Simulation summary

1. hexagonal La2Si3O9 (space group P63/m): DFT-LDA computed E_g (direct) 4.556 eV
2. cubic ZrI4 (zirconium tetraiodide) (space group P-43m): rev-vdW-DF2 average volume per atom 46.4 Å3/atom
3. monoclinic RuCo6Ni (space group Pm), -2.25% uniaxial strain parallel to [001]: GGA-PBEsol average volume per atom 10.7 Å3/atom
4. monoclinic Cu2SnS3 (dicopper tin trisulfide) (space group Cc), -2.4% uniaxial strain parallel to [010]: MACE-MPA-0 (machine-learned potential) E(ε) − E(0) 2.371 meV per atom, uniaxial normal stress (compression negative) -1.538 GPa
5. orthorhombic HfZr2NbO8 (space group Pmm2): PET-OMat-S (machine-learned potential) average volume per atom 11.3 Å3/atom
6. tetragonal Cs2AuAsI6 (space group P4/mmm), lattice fixed to that of Cs2AuSbI6: DFT-LDA computed energy band gap 0.00 eV
7. rhombohedral BiAlO3 (space group R3c), +1.2% uniaxial strain parallel to [0001]: GLLB-SC average electron effective mass 0.43 m₀
8. NaMnAs (space group P4/nmm), +2.4% biaxial strain in the (110) plane, other dimensions held: DFT-LDA (remark: doubtful: the gap is so narrow that the bands may be inverted) m_h* (harmonic average over directions) 0.361 m₀
9. tetragonal Hf3Nb2S10 (space group I4/mmm): MACE-MPA-0 (machine-learned potential) lowest Γ-point phonon frequency excluding acoustic modes (imaginary reported as negative) -51.50 cm⁻¹
10. orthorhombic PdNiGe2 (space group Pmn21): SCAN electronic DOS in a window of about ±0.2 eV centered on the Fermi energy 0.290 states/eV per atom
11. ZrO2 (space group Pbcn): PET-MAD-S 1.6 (machine-learned potential) average volume per atom 12.5 Å3/atom [experiment: ZrO2 (P21/c): volume = 11.74 Å³/atom (diffraction)]
12. monoclinic Sn3Ge4Se7 (space group C2/m): GGA-PBE density ρ 5.737 g/cm^3, nearest-neighbor distance averaged over all atoms 2.844 Å, lattice parameter along the a axis 17.97 Å, lattice parameter b 4.114 Å, unit-cell parameter c 10.14 Å, β (conventional cell) 112.2 deg